First-principles data

* MgHg₃S₃Te (space group P3m1): r2SCAN calculated band gap 0.0 eV
* Sb₆SeS₅ (space group P1), at p = 2 GPa: TASK calculated band gap 0.0 eV
* Hf5Ir (space group Cmmm), at 4 GPa: SCAN calculated band gap 0.0 eV
* C₇H₇ClN₂O (space group P1̄): HSE06+D3(BJ) calculated band gap 3.8 eV
* Ba₂Au₆Tl₅Pb (space group Pm): HISS calculated band gap 0.0 eV
* indium orthovanadate-III, at p = 5 GPa: HSE06 calculated band gap 4.9 eV
* Sc₂S₂Te (space group Immm), +3% (001) biaxial strain: r2SCAN calculated band gap 1.3 eV
* BaSrZrTaO₆ (space group P4₂/mmc): HSE06 calculated band gap 0.0 eV
* Y2Al3Si2 (space group C2/m), -3.6% biaxial strain in the (100) plane, other dimensions held: r2SCAN calculated band gap 0.0 eV
* HgN₂ (space group C2/m), at p = 1 GPa: LDA (remark: doubtful: this method may have relaxed the cell to another structure than the given one) calculated band gap 0.0 eV
* BaSrLaNbO₆ (space group Cm): HSE06 calculated band gap 4.8 eV
* C₁₈H₄Cl₄As₄S₄ (space group P1̄), at p = 0.5 GPa: SCAN+rVV10 calculated band gap 0.9 eV
* TiBr₂Cl (space group Amm2), +1% (100) biaxial strain: r2SCAN+D3(BJ) calculated band gap 0.5 eV
* Ba2HfBiO6 (space group P-1), -2.4% biaxial strain in the (010) plane, other dimensions held: PBEsol calculated band gap 0.0 eV
* SrMg₂Hg₆ (space group Immm), +3.6% (001) biaxial strain: optB88-vdW calculated band gap 0.0 eV
* Hf3S3Se2Te (space group Cm): r2SCAN+D3(BJ) calculated band gap 0.3 eV
* Rb₂NiH₄ (space group I4/mmm): r2SCAN calculated band gap 1.5 eV
* Sn₆CSe₂ (space group C2/m): HSE06 calculated band gap 0.0 eV
* Sr₄AsBr₅ (space group C2/m): mBEEF calculated band gap 2.6 eV
* calcium tin oxide (space group R3̄), +1.5% [0001]/[11̄00] shear strain: HSE06 calculated band gap 4.8 eV; vs lab value: unstrained CaSnO3 (R-3): band gap 4.4 eV (powder, optical absorption)
* AgTe₂O₅ (space group C2/c), in the AgSe₂O₅ lattice: r2SCAN+D3(BJ) calculated band gap 0.0 eV
* Co₂AgPd (space group P2₁/m): EV93 calculated band gap 0.0 eV
* Ca₄Co₃Ir₃Pb₂ (space group R3̄m): r2SCAN calculated band gap 0.0 eV
* cotunnite-type tin(II) chloride (space group Pnma), relaxed from Pnma: HSE06@PBE calculated band gap 3.9 eV; vs lab value: band gap 3.9 eV
* zirconium monotelluride (space group P6̄m2), +2.4% strain along [112̄0], no Poisson relaxation: HSE06 calculated band gap 0.0 eV
* zinc aluminate spinel, +3.6% (111) biaxial strain: HSE06 calculated band gap 5.2 eV
* BaSrPb₄ (space group P2/m): MS-PBEl calculated band gap 0.0 eV
* iron thioindate (space group I4̄), -1.5% (110) biaxial strain: PBEsol calculated band gap 0.0 eV; vs lab value: unstrained FeIn2S4 (alloy, Fd-3m): band gap 1.45 eV (80 K, optical transmission)
* Y2Ag2MgGa2 (space group P1), Cm order: HSE06 calculated band gap 0.0 eV
* orthorhombic tridymite (SiO2) (space group C2221), +2.4% biaxial strain in the (010) plane: DSH calculated band gap 10.6 eV; vs lab value: unstrained SiO2 (amorphous, fused silica): band gap 9.0 eV (298 K)
* Ba₃CaTe₂Se₂ (space group Pm): HSE06 calculated band gap 2.3 eV
* NiHgC₆N₆ (space group Fm3̄m): HSE06 calculated band gap 4.5 eV